Computed values

orthorhombic LiAl<sub>2</sub>TaO<sub>6</sub> in Pnnm / DD-r²SCANH / calculated band gap: 6.64 eV
LaInSiGe in P3m1 / HSE12 / calculated band gap: 0.00 eV
hexagonal dihafnium sulfide in P6<sub>3</sub>/mmc, under uniaxial strain of +2.4% in the [11-20] direction / AM05 / calculated band gap: 0.00 eV
monoclinic InAl<sub>3</sub>AsSb<sub>3</sub> in Cm / HSE06 hybrid DFT / calculated band gap: 0.99 eV
monoclinic Y<sub>10</sub>BC in C2/m / GGA-PBEsol / calculated band gap: 0.00 eV
cubic NSe<sub>2</sub> in Im-3 / r²SCAN+rVV10 / calculated band gap: 0.29 eV
trigonal HgMg<sub>3</sub>Se<sub>3</sub>Te in P3m1, (11-20)-plane biaxial strain: +2.4% / HSE06 hybrid DFT / calculated band gap: 1.02 eV
tetragonal ZnPd<sub>5</sub>As in P4/mmm, fixed MgPd<sub>5</sub>As cell / PBEsol+SOC / calculated band gap: 0.00 eV
trigonal GaAsSiTe in P3m1, fixed GaAsSiSe cell / PBEsol+D3 / calculated band gap: 0.00 eV
trigonal NbWSSe<sub>3</sub> in P3m1, (0001)-plane biaxial strain: +1.6% / BEEF-vdW / calculated band gap: 0.00 eV
Sr6GeO8 in Fm-3m / HSE06 hybrid DFT / calculated band gap: 3.18 eV
trigonal BaMgAsH in P3m1, fixed BaMgSbH cell / HSE06 hybrid DFT / calculated band gap: 2.07 eV
rhombohedral zirconium ditelluride in R-3m, under 3 GPa pressure / DFT-LDA / calculated band gap: 0.00 eV
tetragonal germanium diselenide in I-42d, fixed GeS<sub>2</sub> cell / WC / calculated band gap: 0.72 eV; vs observed: unstrained GeSe2 (amorphous): optical gap = 2.24 eV (298 K, approximate)
PtPd in Pmmn / vdW-DF2 / calculated band gap: 0.00 eV
monoclinic Hf<sub>2</sub>ZrTi<sub>3</sub>Al<sub>6</sub> in C2/m / GGA-PBEsol / calculated band gap: 0.00 eV
monoclinic LiYCl<sub>4</sub> in C2/m, under uniaxial strain of +1% in the [010] direction / HSE06+D3 / calculated band gap: 5.23 eV
tetragonal MgAg<sub>2</sub>SiSe<sub>4</sub> in I-42m, uniaxially strained by +3% along [001], zero transverse strain / r²SCAN+SOC / calculated band gap: 1.12 eV
CsRbAuI in F-43m / HSE06 hybrid DFT / calculated band gap: 3.47 eV
r-boron nitride, under 3 GPa pressure / rev-vdW-DF2 / calculated band gap: 3.93 eV; vs observed: BN (3-layer polytype, R3m) at ambient pressure: optical gap = 5.95 eV (8 K, micro-photoluminescence)
chalcopyrite lithium thioindate / HSE06 hybrid DFT / calculated band gap: 3.30 eV; vs observed: LiInS2 (Pna21): band gap = 3.54 eV (single crystal)
Sr2NaO2Br in R-3m / M08-HX / calculated band gap: 5.20 eV
GaS in R-3m / N12-SX / calculated band gap: 2.63 eV; vs observed: GaS (3-layer polytype, R-3m): band gap = 2.55 eV (film, room-temperature photoluminescence)
tetragonal BaAg<sub>2</sub>O<sub>2</sub> in I4<sub>1</sub>/amd / HSE06 hybrid DFT / calculated band gap: 3.06 eV